DFT results

Ta$_{2}$ZrN in P4/nmm; BEEF-vdW (remark: doubtful: it includes the strain energy of another functional's geometry); E$_{f}$: -0.8 eV per atom
L12 Co$_{3}$Ta in Pm$\bar{3}$m; DFT (r2SCAN); E$_{f}$: -0.1 eV per atom
AgCuAuS$_{2}$ in P4/mmm, SL with (m, n) = (1, 1); DFT (PBEsol); E$_{f}$: 0.0 eV per atom
titanium(IV) sulfide in P6$_{3}$/mmc; RPA@r2SCAN; E$_{f}$: -1.3 eV per atom; vs observed: TiS2 (P-3m1): formation enthalpy = -426.9 kJ/mol (powder, combustion calorimetry)
ordered CaHf$_{0.5}$Ti$_{0.5}$Sb$_{2}$ in P2/m, SL with (m, n) = (1, 1); SCAN (remark: doubtful: it includes the strain energy of another functional's geometry); E$_{f}$: -0.8 eV per atom
Al$_{4}$In$_{2}$YGd in P4/mmm, SL with (m, n) = (2, 2); DFT (r2SCAN) (remark: doubtful: it includes the strain energy of another functional's geometry); E$_{f}$: -0.4 eV per atom
Ga$_{2}$Y in C2/m; DFT (r2SCAN); E$_{f}$: -0.6 eV per atom; vs observed: Ga2Y (P6/mmm): formation enthalpy = -204.3 kJ/mol (powder, high-temperature direct synthesis calorimetry)
ordered Hf$_{0.5}$Zr$_{0.5}$CuSn$_{2}$ in P4mm; optB88-vdW (remark: doubtful: it includes the strain energy of another functional's geometry); E$_{f}$: -0.2 eV per atom
bismuth orthoniobate in Cmc2$_{1}$; r2SCAN+rVV10; E$_{f}$: -2.4 eV per atom
La2CoNi in P-3m1, 1 + 1 superlattice; RPA@PBEsol (remark: doubtful: it includes the strain energy of another functional's geometry); E$_{f}$: 0.0 eV per atom
disodium metasilicate in Cmc2$_{1}$; DFT (PBEsol); E$_{f}$: -2.4 eV per atom; vs observed: formation enthalpy = -1554.9 kJ/mol, or -2.6859 eV/atom (298 K)
SnNbAs in P4/nmm; hybrid DFT (HSE06) (remark: doubtful: it includes the strain energy of another functional's geometry); E$_{f}$: -0.2 eV per atom
Al3CuPtRu in Cmmm, (1,1) superlattice; DFT (PBEsol); E$_{f}$: -0.7 eV per atom
CoRuIrMgC in Pmmm, SL with (m, n) = (1, 1); BLYP; E$_{f}$: -0.1 eV per atom
CaLaGa4 in F-43m; DFT (PBEsol); E$_{f}$: -0.5 eV per atom
CoNbTa in P4/mbm, SL with (m, n) = (1, 1); PET-OMat-S (machine-learned potential); E$_{f}$: -0.2 eV per atom
ordered PdPbSe$_{0.5}$S$_{0.5}$ in Pc, SL with (m, n) = (2, 2); MS2 (remark: doubtful: it includes the strain energy of another functional's geometry); E$_{f}$: -0.4 eV per atom
ordered SrAgBiSe$_{1.5}$S$_{1.5}$ in Pm, SL with (m, n) = (1, 1); vdW-DF3-opt1 (remark: doubtful: it includes the strain energy of another functional's geometry); E$_{f}$: -0.9 eV per atom
AuNi$_{3}$ in C2/m; DFT (PBEsol); E$_{f}$: 0.1 eV per atom
PdCuTe2Se2 in P2, 2 + 2 superlattice; hybrid DFT (HSE06); E$_{f}$: -0.2 eV per atom
MnNb$_{2}$Zr in P4/mmm; DFT-LDA (remark: doubtful: it includes the strain energy of another functional's geometry); E$_{f}$: 0.1 eV per atom
CoTiGe in Pnma; DFT (r2SCAN); E$_{f}$: -0.6 eV per atom
ordered Sn$_{0.5}$Ge$_{0.5}$Se$_{2}$ in P222$_{1}$, SL with (m, n) = (4, 4); MACE-MPA-0+D3(BJ) (machine-learned potential); E$_{f}$: -0.3 eV per atom
Ag$_{2}$YLa in Fm$\bar{3}$m; DFT (PBEsol); E$_{f}$: -0.3 eV per atom